r2SCAN+rVV10 predicts that KNa2P (potassium sodium phosphide) in Pmmn has a volume of 27.3 Å³ per atom.

r2SCAN predicts that Tb3ReB7 (terbium rhenium boride) in Cmcm has a volume of 12.0 Å³ per atom.

r2SCAN predicts that Sr4Bi2O (strontium bismuth oxide) in I4mm has a volume of 31.8 Å³ per atom.

r2SCAN+rVV10 gives Na2CuAs (sodium copper arsenide) in Cmcm a volume of 20.4 Å³ per atom.

In the lab, KInTe2 (I4/mcm) shows a volume of 33.78 Å³/atom (296 K, diffraction). r2SCAN+rVV10 predicts that KInTe2 (potassium indium telluride) in I4/mcm has a volume of 34.1 Å³ per atom.

Experimentally, SrBi2Ta2O9 (I4/mmm) has a volume of 13.85 Å³/atom (diffraction). HSE06 gives SrBi2Ta2O9 (strontium bismuth tantalum oxide) in I4/mmm a volume of 13.4 Å³ per atom.

r2SCAN+rVV10 predicts that Ba6SnO2 (barium tin oxide) in C2/m has a volume of 41.0 Å³ per atom.

r2SCAN+U predicts that Ce3VO6 (cerium vanadium oxide) in R-3 has a volume of 15.1 Å³ per atom.

Measurements on PdCu4 (P42/m) find a volume of 12.44 Å³/atom (diffraction). r2SCAN gives PdCu4 in P42/m a volume of 12.2 Å³ per atom.

r2SCAN gives MnSn2O6 (manganese tin oxide) in Pbcn a volume of 10.9 Å³ per atom.

r2SCAN gives CSiV2 in P63/mmc a volume of 11.2 Å³ per atom.

r2SCAN gives intermetallic MnPd7 in Fm-3m a volume of 14.9 Å³ per atom.

r2SCAN predicts that intermetallic Y2Th in R-3m has a volume of 32.5 Å³ per atom.

r2SCAN gives Ba3Lu2MoO9 (barium lutetium molybdenum oxide) in P-3m1 a volume of 14.9 Å³ per atom.

HSE06 predicts that ordered Cd0.25Zn0.75S in I-42m has a volume of 21.2 Å³ per atom.

r2SCAN+D4 gives ZrB (zirconium boride) in R-3m a volume of 13.8 Å³ per atom.